compound, symmetry, functional, result, experiment
monoclinic Se₂S, "P2₁, No. 4", r2SCAN+rVV10 and r2SCAN, position of the strongest Raman peak 328 cm⁻¹; area fraction of the most intense Raman line in per cent 24; Raman scattering efficiency S of the strongest mode 5400 ×10⁻⁹ per cm per sr; total Raman efficiency S_tot 23000 ×10⁻⁹ per cm per sr; average high-frequency dielectric constant ε_∞ 7.60, -
zinc-blende BeSe, -, r²SCAN, position of the strongest Raman peak 496 cm⁻¹; area fraction of the most intense Raman line in per cent 100; Raman scattering efficiency S of the strongest mode 240 ×10⁻⁹ per cm per sr; total Raman efficiency S_tot 240 ×10⁻⁹ per cm per sr; average high-frequency dielectric constant ε_∞ 5.57, electronic permittivity 6.1
monoclinic BeP₂, "C2/c, No. 15", r²SCAN, position of the strongest Raman peak 433 cm⁻¹; area fraction of the most intense Raman line in per cent 18; Raman scattering efficiency S of the strongest mode 2200 ×10⁻⁹ per cm per sr; total Raman efficiency S_tot 12000 ×10⁻⁹ per cm per sr; average high-frequency dielectric constant ε_∞ 9.05, -
tetragonal BeZnGe₂As₄, "I4̄, No. 82", r²SCAN, position of the strongest Raman peak 474 cm⁻¹; area fraction of the most intense Raman line in per cent 23; Raman scattering efficiency S of the strongest mode 7200 ×10⁻⁹ per cm per sr; total Raman efficiency S_tot 32000 ×10⁻⁹ per cm per sr; average high-frequency dielectric constant ε_∞ 12.16, -
Ni2TaGa, Fm-3m, r²SCAN, position of the strongest Raman peak 143 cm⁻¹, -
tetragonal Al₂GeTe₄, "I4̄, No. 82", r2SCAN+rVV10 and r2SCAN, position of the strongest Raman peak 119 cm⁻¹; area fraction of the most intense Raman line in per cent 37; Raman scattering efficiency S of the strongest mode 5600 ×10⁻⁹ per cm per sr; total Raman efficiency S_tot 15000 ×10⁻⁹ per cm per sr; average high-frequency dielectric constant ε_∞ 9.28, -
triclinic BaBS₃, "P1, No. 1", r2SCAN+rVV10 and r2SCAN, position of the strongest Raman peak 54 cm⁻¹; area fraction of the most intense Raman line in per cent 10; Raman scattering efficiency S of the strongest mode 160 ×10⁻⁹ per cm per sr; total Raman efficiency S_tot 1600 ×10⁻⁹ per cm per sr; average high-frequency dielectric constant ε_∞ 4.43, -
orthorhombic Sr₂Ta₂O₇, "Cmc2₁, No. 36", r²SCAN, position of the strongest Raman peak 829 cm⁻¹; area fraction of the most intense Raman line in per cent 26; Raman scattering efficiency S of the strongest mode 240 ×10⁻⁹ per cm per sr; total Raman efficiency S_tot 890 ×10⁻⁹ per cm per sr; average high-frequency dielectric constant ε_∞ 4.12, -
monoclinic GaAl₂As₃, "Cc, No. 9", r²SCAN, position of the strongest Raman peak 252 cm⁻¹; area fraction of the most intense Raman line in per cent 13; Raman scattering efficiency S of the strongest mode 180 ×10⁻⁹ per cm per sr; total Raman efficiency S_tot 1400 ×10⁻⁹ per cm per sr; average high-frequency dielectric constant ε_∞ 9.15, -
monoclinic KLaP₄O₁₂, "P2₁, No. 4", r²SCAN, position of the strongest Raman peak 1175 cm⁻¹; area fraction of the most intense Raman line in per cent 19; Raman scattering efficiency S of the strongest mode 39 ×10⁻⁹ per cm per sr; total Raman efficiency S_tot 210 ×10⁻⁹ per cm per sr; average high-frequency dielectric constant ε_∞ 2.56, -
triclinic NSe₂, "P1, No. 1", r2SCAN+rVV10 and r2SCAN, position of the strongest Raman peak 52 cm⁻¹; area fraction of the most intense Raman line in per cent 32; Raman scattering efficiency S of the strongest mode 7900 ×10⁻⁹ per cm per sr; total Raman efficiency S_tot 25000 ×10⁻⁹ per cm per sr; average high-frequency dielectric constant ε_∞ 5.18, -
triclinic ordered Hf₀.₈₇₅Zr₀.₁₂₅O₂, "P1, No. 1", r²SCAN, position of the strongest Raman peak 376 cm⁻¹; area fraction of the most intense Raman line in per cent 10; Raman scattering efficiency S of the strongest mode 53 ×10⁻⁹ per cm per sr; total Raman efficiency S_tot 550 ×10⁻⁹ per cm per sr; average high-frequency dielectric constant ε_∞ 4.74, -